DFT results

MgAs2 (space group #98)
functional: optB86b-vdW
formation energy per atom: -0.33 eV/atom

Sc4AlN5 (space group Immm)
functional: r2SCANh
calculated minimum direct energy gap: 1.823 eV

NbTiSb (space group #107)
functional: MACE-MPA-0 (machine-learned potential)
lowest ω_opt(Γ) (< 0 if imaginary): 138.0 cm⁻¹

Cu2ScLuO4 (space group #164)
functional: DFT (PBEsol)
electron effective mass m*: 0.89 m0

MgCdSeS (space group Pmm2)
functional: DFT (PBEsol)
lowest ω_opt(Γ) (< 0 if imaginary): 42.76 cm⁻¹

Pt2BaAs (space group #122), -3% uniaxial deformation along [110]
functional: optB88-vdW
volume: 27.9 A^3/atom

CdZnSi2Sb2P2 (space group C2)
functional: DD-RSH-CAM
calculated bandgap: 0.91 eV

Sn2ZrSiO8 (space group #35)
functional: DFT (PBEsol)
electron effective mass m*: 0.34 m0

PbSn4Te5 (space group #79)
functional: DFT (PBEsol)
bulk modulus: 46 GPa

MoAs2 (space group #12), (001) biaxial strain, ε = -1.6%
functional: PET-MAD-S 1.6 (machine-learned potential)
strain energy per atom: 6.957 meV atom⁻¹
avg. in-plane stress (+ = tension): -4.214 GPa

α-AlAgO2, (0001) biaxial strain, ε = +0.5%
functional: DD-RSH-CAM
calculated bandgap: 3.42 eV
experiment: unstrained AlAgO2 (R-3m): optical gap = 3.6 eV (powder, diffuse reflectance)

Pt8NiPd (space group P4/m), +1.6% biaxial strain in the (001) plane, other dimensions held
functional: r2SCAN meta-GGA
calculated bandgap: 0.00 eV